Task: estimate the PBEsol result for Rh in Fm-3m.
Answer: a-axis lattice constant 3.792 angstrom, density 12.54 g/cc and average distance from each atom to its closest neighbor 2.681 angstrom
Measurements on Rh (Fm-3m) find a = 3.804 Å (fcc, 298 K) and a density of 12.4 g/cm³ (fcc, 298 K).

Q: What does PBEsol give for Al$_3$PAsSb in Cm, #8 (under biaxial strain of +1.5% in the (001) plane)?
A: The a-axis lattice constant is 13.72 angstrom, the length of lattice vector b is 4.140 angstrom, the cell parameter along the c axis is 5.695 angstrom, the density is 3.505 g/cc, the average distance from each atom to its closest neighbor is 2.449 angstrom and the shortest As–neighbor distance in the first coordination shell is 2.466 angstrom.

Task: estimate the PBE result for B2 YZn in Pm-3m (at 4 GPa).
Answer: a-axis lattice constant 3.508 angstrom, density 5.933 g/cc, average distance from each atom to its closest neighbor 3.038 angstrom, shortest Zn–neighbor distance in the first coordination shell 3.038 angstrom, distance from Zn to its farthest first-shell neighbor 3.038 angstrom and dilatation ΔV/V -5.731 %
Measurements on YZn (Pm-3m) at ambient pressure find a = 3.578 Å (diffraction).

Task: estimate the PBEsol result for corundum-type diindium trioxide.
Answer: a-axis lattice constant 5.518 angstrom, cell parameter along the c axis 14.55 angstrom, density 7.210 g/cc, average distance from each atom to its closest neighbor 2.133 angstrom, shortest In–neighbor distance in the first coordination shell 2.133 angstrom and distance from In to its farthest first-shell neighbor 2.260 angstrom
In the lab, it shows a = 5.49, c = 14.52 Å (corundum type) and a density of 7.31 g/cm³ (rhombohedral, calculated from the unit cell).

Task: estimate the PBE result for SrPbTi$_2$O$_6$ in I$\bar{4}$2m, #121.
Answer: a-axis lattice constant 5.579 angstrom, cell parameter along the c axis 7.914 angstrom, density 6.561 g/cc and average distance from each atom to its closest neighbor 2.122 angstrom

Task: estimate the PBE result for Er$_2$MnGa$_{10}$ in I4/mmm, #139.
Answer: a-axis lattice constant 4.202 angstrom and cell parameter along the c axis 28.21 angstrom

Q: What does PBE give for ScAl$_2$N$_3$ in Cm, #8 (-1.2% [100] uniaxial strain)?
A: The a-axis lattice constant is 11.62 angstrom, the length of lattice vector b is 3.272 angstrom, the cell parameter along the c axis is 7.668 angstrom, the density is 3.296 g/cc, the average distance from each atom to its closest neighbor is 1.926 angstrom and the shortest Sc–neighbor distance in the first coordination shell is 2.019 angstrom.

Task: estimate the PBE result for α-titanium in P6$_3$/mmc, #194 (under biaxial strain of +0.5% in the (0001) plane).
Answer: a-axis lattice constant 2.954 angstrom, cell parameter along the c axis 4.630 angstrom, density 4.544 g/cc, average distance from each atom to its closest neighbor 2.875 angstrom, shortest Ti–neighbor distance in the first coordination shell 2.875 angstrom and distance from Ti to its farthest first-shell neighbor 2.954 angstrom
Measurements on unstrained Ti (hcp, P63/mmc) find a = 2.95, c = 4.684 Å (298 K, average of several determinations). Measurements on unstrained Ti (α (hcp), P63/mmc) find a density of 4.54 g/cm³ (293 K).

Task: estimate the PBEsol result for Ge$_4$SnSiN$_8$ in R3m, #160 (under biaxial strain of +1% in the (0001) plane).
Answer: a-axis lattice constant 5.911 angstrom, cell parameter along the c axis 14.40 angstrom, density 6.281 g/cc, average distance from each atom to its closest neighbor 1.912 angstrom, shortest Si–neighbor distance in the first coordination shell 1.819 angstrom and distance from Si to its farthest first-shell neighbor 1.889 angstrom

Task: estimate the PBEsol result for ScAlO3 in R3 (-0.5% biaxial strain in the (0001) plane).
Answer: a-axis lattice constant 5.028 angstrom, cell parameter along the c axis 27.23 angstrom, density 4.009 g/cc, average distance from each atom to its closest neighbor 1.928 angstrom, shortest Sc–neighbor distance in the first coordination shell 1.987 angstrom and distance from Sc to its farthest first-shell neighbor 2.202 angstrom
Experiment gives unstrained ScAlO3 (perovskite, Pnma) a density of 4.28 g/cm³.

Q: What does PBEsol give for LaCo$_2$As$_2$ in I4/mmm, #139 (under biaxial strain of -1.5% in the (001) plane)?
A: The a-axis lattice constant is 3.966 angstrom, the cell parameter along the c axis is 10.57 angstrom, the density is 8.121 g/cc, the average distance from each atom to its closest neighbor is 2.478 angstrom, the shortest As–neighbor distance in the first coordination shell is 2.306 angstrom and the distance from As to its farthest first-shell neighbor is 2.306 angstrom.
Measurements on unstrained LaCo2As2 (I4/mmm) find a = 4.054 Å (295 K, powder X-ray diffraction).

Task: estimate the PBEsol result for LaNi$_2$Ge$_2$ in I4/mmm, #139 (+1% [001] uniaxial strain).
Answer: a-axis lattice constant 4.140 angstrom, cell parameter along the c axis 9.883 angstrom, density 7.872 g/cc, average distance from each atom to its closest neighbor 2.534 angstrom, shortest Ni–neighbor distance in the first coordination shell 2.363 angstrom and distance from Ni to its farthest first-shell neighbor 2.363 angstrom
In experiments on unstrained LaNi2Ge2 (ThCr2Si2-type body-centred tetragonal, I4/mmm), a = 4.186, c = 9.904 Å (300 K, powder XRD).

Task: estimate the PBEsol result for alpha-quartz SiO2 in P3221 (-1.5% biaxial strain in the (11-20) plane).
Answer: a-axis lattice constant 4.892 angstrom, cell parameter along the c axis 5.353 angstrom, density 2.674 g/cc, average distance from each atom to its closest neighbor 1.615 angstrom, shortest Si–neighbor distance in the first coordination shell 1.615 angstrom and distance from Si to its farthest first-shell neighbor 1.620 angstrom
In experiments on unstrained SiO2 (α-quartz (low quartz), P3121), the density is 2.65 g/cm³. In experiments on unstrained SiO2 (α-quartz, P3221), a = 4.914, c = 5.405 Å.

Task: estimate the PBE result for disodium peroxide in P$\bar{6}$2m, #189.
Answer: a-axis lattice constant 6.279 angstrom, cell parameter along the c axis 4.508 angstrom, density 2.524 g/cc, average distance from each atom to its closest neighbor 1.964 angstrom, shortest Na–neighbor distance in the first coordination shell 2.337 angstrom and distance from Na to its farthest first-shell neighbor 2.486 angstrom
Experiment gives it a = 6.22, c = 4.47 Å and a density of 2.61 g/cm³.

Q: What does PBE give for Zr$_3$RhCo$_2$Tl$_3$ in P$\bar{6}$2c, #190?
A: The a-axis lattice constant is 7.405 angstrom and the cell parameter along the c axis is 7.208 angstrom.

Task: estimate the PBE result for ScInAl2N4 in P2/m (+1% biaxial strain in the (001) plane).
Answer: a-axis lattice constant 5.346 angstrom, length of lattice vector b 3.115 angstrom, cell parameter along the c axis 5.358 angstrom, density 5.322 g/cc, average distance from each atom to its closest neighbor 2.137 angstrom and shortest Al–neighbor distance in the first coordination shell 2.093 angstrom